[MACE-MPA-0 (machine-learned potential)] Ta5WC6 (Cmmm): mean atomic volume = 11.1 Å3/atom
[DFT (PBEsol)] zinc-blende AlAs: mean atomic volume = 22.9 Å3/atom [experiment: volume 22.67 Å³/atom (diffraction)]
[HSE06@PBE] GeSi5N8 (R-3m), +0.8% equibiaxial strain in (0001): calculated band-gap energy = 3.50 eV
[DFT (PBEsol)] Na2MnF6 (Fm-3m): G_VRH = 12.63 GPa, Young's modulus (Voigt–Reuss–Hill average) = 33.06 GPa, c11 = 44.17 GPa, c12 = 21.08 GPa, c44 = 13.42 GPa, maximum spin magnetic moment on a single atom = 2.698 Bohr magnetons